Task: estimate the DFT-LDA result for YNiAuZn [R3m, rhombohedral] (+2.25% biaxial strain in the (0001) plane).
Answer: DOS near EF (about ±0.2 eV) 0.554 states/eV per atom, mean Fermi speed 5.374 10⁵ m/s, E_strain 9.112 meV/atom and mean in-plane stress (negative in compression) 3.785 GPa

Task: estimate the DFT (PBEsol) result for Sn2Ge2S3Se [Cm].
Answer: lowest optical phonon frequency at Γ (imaginary shown as negative) 58.29 cm-1

Q: What does DFT (r2SCAN) give for Mg2CdHgZn2Te6 [P2, monoclinic]?
A: The hole effective mass mh* harmonically averaged over directions is 0.390 m₀, the maximum zone-centre vibrational frequency of the computational cell is 264.3 cm-1 and the alloy formation enthalpy from the P2 parent compounds MgCdZnTe3 and MgHgZnTe3 is -0.018 meV/atom.

Task: estimate the DFT (r2SCAN) result for LiNbPtCd [F-43m, cubic].
Answer: mean atomic volume 16.0 A^3/atom

Task: estimate the MACE-MPA-0 (machine-learned potential) result for Ca2NiAuIn4 [Amm2, orthorhombic].
Answer: lowest optical phonon frequency at Γ (imaginary shown as negative) 57.69 cm-1

Q: What does DFT-LDA give for PbLa2SnO6 [R3]?
A: The ΔEf is -2.56 eV atom⁻¹.

Q: What does DFT (r2SCAN) give for YPdAg4 [R3m, rhombohedral]?
A: The ΔEf is -0.29 eV atom⁻¹.

Task: estimate the DFT-LDA result for CsAuC2 [P4/mmm, tetragonal].
Answer: mean atomic volume 27.2 A^3/atom

Q: What does PBEsol+D3(BJ) give for Li4HF3 [Pm-3m, cubic] (+1.5% shear strain between [110] and [001])?
A: The mean high-frequency relative permittivity is 2.368 and the zero-frequency electronic refractive index (directional average) is 1.539.

Q: What does PET-OMat-S (machine-learned potential) give for Li2Ga2Se3Te [C2] (+2% biaxial strain in the (010) plane)?
A: The E_strain is 3.227 meV/atom and the mean in-plane stress (negative in compression) is 0.976 GPa.

Task: estimate the DFT (PBEsol) result for Ti5Si [Cmmm, orthorhombic] (remark: doubtful: it relaxed to a cell whose proportions differ from the given one's by over 8%; without LO-TO splitting).
Answer: ω_max(Γ) 303 cm-1

Task: estimate the PET-OMat-S (machine-learned potential) result for TaPtIn [F-43m].
Answer: ΔEf -0.38 eV atom⁻¹

Q: What does PET-MAD-S 1.6 (machine-learned potential) give for Mo2P3 [P-6m2, hexagonal] (+1.5% biaxial strain in the (0001) plane)?
A: The mean atomic volume is 15.8 A^3/atom.

Q: What does M06-SX give for ordered Cd0.5Hg0.25Zn0.25Se0.75S0.25 [Pmm2, orthorhombic] (+2.4% biaxial strain in the (001) plane)?
A: The calculated Eg^dir is 1.314 eV.

Task: estimate the hybrid DFT (HSE06) result for Au5Al3 [P4/mmm, tetragonal] (remark: doubtful: it includes the strain energy of another functional's geometry).
Answer: ΔEf -0.27 eV atom⁻¹

When unstrained ZnO (wurtzite, P63mc) is measured, the electron mobility is 200 cm²/(V s) (bulk).
Q: What does PBEsol on HSE06 bands with spin–orbit coupling give for body-centered tetragonal ZnO (+2.4% uniaxial strain along [001])?
A: The electron mobility averaged over all directions at 300 K is 360.8 cm²/(V s), the electron mobility along the stress direction at 300 K is 415.7 cm²/(V s) and the μn (⊥ stress, avg., 300 K) is 333.4 cm²/(V s).

Task: estimate the r2SCAN+SOC result for Cu3Zn2Sb [P-3m1, trigonal].
Answer: calculated energy gap 0.00 eV

Task: estimate the hybrid DFT (HSE06) result for Ni2PtAl3 [Cmmm].
Answer: lowest optical phonon frequency at Γ (imaginary shown as negative) 94.11 cm-1

Task: estimate the PET-MAD-S 1.6 (machine-learned potential) result for ordered Mg0.5Zn0.5NaF3 [Fm-3m, cubic].
Answer: modulus of rigidity (Hill average) 39.09 GPa, Young's modulus (Voigt–Reuss–Hill average) 101.4 GPa, C11 159.9 GPa, C12 45.10 GPa, C44 30.08 GPa and polycrystalline Poisson's ratio ν (Hill average) 0.297

Q: What does DFT (r2SCAN) give for AlBP2 [Pmn2_1, orthorhombic] (+0.75% uniaxial strain along [100])?
A: The first-shell B bond distance (max.) is 2.093 angstrom and the average transverse strain is -0.097 %.

As measured, PtS2 (P-3m1) has a band gap of 0.95 eV.
Q: What does evGW0@r2SCAN give for PtS2 [R-3m, rhombohedral]?
A: The calculated energy gap is 1.32 eV.

Task: estimate the Hartree-Fock result for NaSbSe2 [R-3m] (+0.75% biaxial strain in the (11-20) plane).
Answer: mean atomic volume 28.2 A^3/atom

Q: What does PET-MAD-S 1.6+D3(BJ) (machine-learned potential) give for FrCs3Br4 [Cmmm]?
A: The mean atomic volume is 48.5 A^3/atom.

In the lab, SiC (P63mc) shows a volume of 10.34 Å³/atom (diffraction).
Q: What does SevenNet-l3i5 (machine-learned potential) give for 2H-SiC [P63mc]?
A: The mean atomic volume is 10.5 A^3/atom.